DFT results

Na2LaO6I [R-3], substitutional Cl on the O site, 1 in 18 by HSE06 -> lattice constant c 14.75 Å, change in volume per atom 5.000 %
YCuAs2 [C2/m], substitutional Sb on the As site (4-fold site), 1 in 16 by r²SCAN -> lattice constant c 10.37 Å, mean distance from the doped site to its 4 nearest neighbours 2.614 Å, change in volume per atom 1.995 %
cadmium diarsenide [I4122], substitutional Fe on the As site, 1 in 16 by r²SCAN -> lattice constant c 4.635 Å, mean distance from the doped site to its 4 nearest neighbours 2.572 Å, change in volume per atom -0.731 %
Mg3WO6 [R-3], substitutional S on the O site (site 1 of 2), 8.33% S by HSE06 -> lattice constant c 10.51 Å, mean distance from the doped site to its 4 nearest neighbours 2.426 Å, change in volume per atom 10.04 %
BaCu2O2 [I41/amd], substitutional Hf on the Cu site, 1 in 12 by r²SCAN -> lattice constant c 9.850 Å, mean distance from the doped site to its 2 nearest neighbours 2.005 Å, change in volume per atom 3.977 %
Tl2AlF5 [I4mm] by rev-vdW-DF2 (remark: doubtful) -> lattice constant c 8.092 Å
CsCuF3 [I4/mcm] by r²SCAN -> lattice constant c 7.842 Å, density 5.125 g/cm³, mean distance to the nearest neighbour 2.105 Å, mean distance from Cs to its 12 nearest neighbours 3.110 Å
O1-NiO2 [P-3m1], Pt substituting for Ni, 1 in 9 by r2SCAN+D3(BJ) (remark: doubtful) -> lattice constant c 4.382 Å
ordered Cd0.4Hg0.6S0.4Te0.6 [Cm] by r²SCAN -> lattice constant c 18.38 Å, density 6.739 g/cm³, mean distance to the nearest neighbour 2.684 Å, mean distance from Cd to its 4 nearest neighbours 2.681 Å
Ge3SSe5 [P31m] by r2SCAN+D3(BJ) (remark: doubtful: two programs disagree under rev-vdW-DF2) -> lattice constant c 6.090 Å
Co2NiCu3 [P3m1], substitutional Fe on the Cu site (site 1 of 6), 16.7% Fe by r²SCAN (remark: doubtful) -> lattice constant c 25.07 Å
alpha-mercury sulfide, substitutional Te on the S site, 1 in 12 by r2SCAN+D3(BJ) -> lattice constant c 9.616 Å, mean distance from the doped site to its 2 nearest neighbours 2.642 Å, change in volume per atom 3.174 %
BaAg2Bi2 [Cmme] by PBEsol -> lattice constant c 11.97 Å
LaCu2O4 [I41/a], substitutional Hg on the Cu site, 1 in 8 by r²SCAN -> lattice constant c 9.841 Å, mean distance from the doped site to its 4 nearest neighbours 2.246 Å, change in volume per atom 3.136 %
tetragonal scheelite BVO, substitutional W on the vanadium site, 1 in 4 by r²SCAN -> lattice constant c 11.55 Å, mean distance from the doped site to its 4 nearest neighbours 1.817 Å, change in volume per atom 2.479 %
barium disilicide [P6/mmm], substitutional Mg on the Si site, 1 in 24 by r²SCAN (remark: doubtful: the cells may differ in a second way, such as a distortion that only some of them made, so their differences needn't come from the stated change) -> lattice constant c 5.162 Å, change in volume per atom 1.695 %
TiS2 [I41/amd], Bi substituting for Ti, 1 in 8 by PBEsol -> lattice constant c 9.871 Å, mean distance from the doped site to its 6 nearest neighbours 2.702 Å, change in volume per atom 6.657 %
PtSSe [P-3m1] by r2SCAN+D3(BJ) (remark: doubtful) -> lattice constant c 20.74 Å
In7Te10 [R32], substitutional Ge on the Te site (site 5 of 5), 1 in 20 by r²SCAN -> lattice constant c 19.33 Å, mean distance from the doped site to its 3 nearest neighbours 2.635 Å, change in volume per atom 0.407 %
TlLaInCuCl6 [R3] by PBEsol (remark: doubtful) -> lattice constant c 18.16 Å
Sc2MoGa5 [I4mm], Mg substituting for Sc, 1 in 8 by r²SCAN -> lattice constant c 6.941 Å, mean distance from the doped site to its 14 nearest neighbours 2.988 Å, change in volume per atom -0.248 %
Ti4WN5 [Fmmm] by r²SCAN -> lattice constant c 21.26 Å, density 7.653 g/cm³, mean distance to the nearest neighbour 2.113 Å, mean distance from W to its 6 nearest neighbours 2.141 Å
MnHgC4N4Se4 [I-4], substitutional Si on the C site, 1 in 8 by PBEsol -> lattice constant c 4.623 Å, mean distance from the doped site to its nearest neighbour 1.595 Å, change in volume per atom 0.193 %
Hf3W3C4Si2 [P3m1], substitutional Nb on the Hf site (site 2 of 3), 11.1% Nb by r²SCAN -> lattice constant c 17.56 Å
zircon-type ScVO4 [I41/amd], S substituting for O, 1 in 24 by HSE06 -> lattice constant c 6.161 Å, mean distance from the doped site to its nearest neighbour 2.044 Å, change in volume per atom 3.586 %
rhombohedral graphite (carbon) [R-3m] by r2SCAN+rVV10 (remark: doubtful: the k-mesh, or the interpolation on it, may be too coarse) -> lattice constant c 9.977 Å; vs measured: a = 2.456, c = 10.044 Å (3-layer polytype, powder, X-ray diffraction)
stannite Cu2HgGeS4 [I-42m], substitutional Si on the Cu site, 25% Si by r²SCAN -> lattice constant c 11.89 Å, mean distance from the doped site to its 4 nearest neighbours 2.150 Å, change in volume per atom 5.318 %
GeSb4Se4 [P-3m1], substitutional Pb on the Ge site, 1 in 4 by r2SCAN+rVV10 (remark: doubtful) -> lattice constant c 16.91 Å
HPb2PF10 [P-1], O substituting for F (site 3 of 5), 10% O by r2SCAN+rVV10 (remark: doubtful) -> lattice constant c 8.856 Å
NaBiTi2O6 [P4mm] by r²SCAN (remark: doubtful) -> lattice constant c 4.400 Å
SrNi4O8 [R-3m], N substituting for Ni (site 1 of 2), 25% N by PBEsol -> lattice constant c 17.43 Å, mean distance from the doped site to its 6 nearest neighbours 2.122 Å, change in volume per atom 4.571 %
ordered Zr0.5Ti0.5NbGe [Fmm2] by r²SCAN -> lattice constant c 14.67 Å, density 7.293 g/cm³, mean distance to the nearest neighbour 2.714 Å, mean distance from Zr to its 5 nearest neighbours 2.751 Å